Calculations on InGaAl3P2As3 (space group Cm) with MACE-MPA-0 (machine-learned potential) yield a formation enthalpy of -0.44 eV/atom.

With PBEsol, we obtain for monoclinic Ga$_3$InAl$_2$Sb$_6$ (space group #8) a formation enthalpy of -0.11 eV/atom.

Calculations on a 2D slab of W$_2$MoTe$_6$ with LDA yield a formation enthalpy of -0.10 eV/atom.

Calculations on monoclinic CoGe with LDA (remark: doubtful: it includes the strain energy of another functional's geometry) yield a formation enthalpy of -0.23 eV/atom.

Calculations on tetragonal ScYN$_2$ (space group #123) with r2SCAN (remark: doubtful: it includes the strain energy of another functional's geometry) yield a formation enthalpy of -1.99 eV/atom.

Calculations on IrPtSi2 (space group Pmc21) with PBEsol yield a formation enthalpy of -0.79 eV/atom.

Calculations on monoclinic CuNiSe$_2$S$_2$ (space group #10) with PBE (remark: doubtful: it includes the strain energy of another functional's geometry) yield a formation enthalpy of -0.08 eV/atom.

Experimentally, PdF2 (P42/mnm) has a formation enthalpy of -495 kJ/mol (at 298 K, by solution calorimetry). Calculations on tetragonal PdF$_2$ with LDA (remark: doubtful: it includes the strain energy of another functional's geometry) yield a formation enthalpy of -1.21 eV/atom.

Calculations on monoclinic ZnMg$_5$Si$_2$O$_{10}$ (space group #12) with PBE yield a formation enthalpy of -2.60 eV/atom.

Calculations on monoclinic AlGaP$_2$ (space group #8) with PBE (remark: doubtful: it includes the strain energy of another functional's geometry) yield a formation enthalpy of -0.51 eV/atom.

Calculations on orthorhombic MoTiSi$_4$ (space group #22) with MACE-MPA-0 (machine-learned potential) yield a formation enthalpy of -0.52 eV/atom.

Calculations on monoclinic Hg$_4$CdSTe$_4$ (space group #8) with LDA yield a formation enthalpy of -0.20 eV/atom.

Experiment gives CdO (monteponite, Fm-3m) a formation enthalpy of -258.2 kJ/mol, or -1.338 eV/atom. Calculations on zinc blende CdO with PBE+D3(BJ) (remark: doubtful: it includes the strain energy of another functional's geometry) yield a formation enthalpy of -0.99 eV/atom.

With revPBE, we obtain for cubic TaAlPb$_2$O$_6$ (space group #225) a formation enthalpy of -2.03 eV/atom.

Calculations on rhombohedral CdGePAs (space group #160) with r2SCAN yield a formation enthalpy of 0.04 eV/atom.

With SevenNet-0 (machine-learned potential), we obtain for orthorhombic CoMnB$_2$ (space group #26) a formation enthalpy of -0.44 eV/atom.

With SCAN, we obtain for tetragonal Nb$_3$B$_2$ (space group #127) (remark: doubtful: it includes the strain energy of another functional's geometry) a formation enthalpy of -0.68 eV/atom.

With PBE, we obtain for K4P2Zn (space group R-3m) a formation enthalpy of -0.42 eV/atom.

With r2SCAN, we obtain for Al2CdO3S (space group R-3m) a formation enthalpy of -2.15 eV/atom.

With PBE+D3(BJ), we obtain for trigonal In$_2$SeS (space group #164) a formation enthalpy of -0.54 eV/atom.

Calculations on monoclinic CuAg (space group #12) with MACE-MPA-0 (machine-learned potential) yield a formation enthalpy of 0.09 eV/atom.

With LDA, we obtain for orthorhombic TiZrSi$_4$ (space group #38) (remark: doubtful: it includes the strain energy of another functional's geometry) a formation enthalpy of -0.69 eV/atom.

With PBE, we obtain for tetragonal AlNiCoTi (space group #99) a formation enthalpy of -0.52 eV/atom.

Calculations on orthorhombic WTa$_5$C$_6$ (space group #65) with PET-OMAD-S (machine-learned potential) yield a formation enthalpy of -0.54 eV/atom.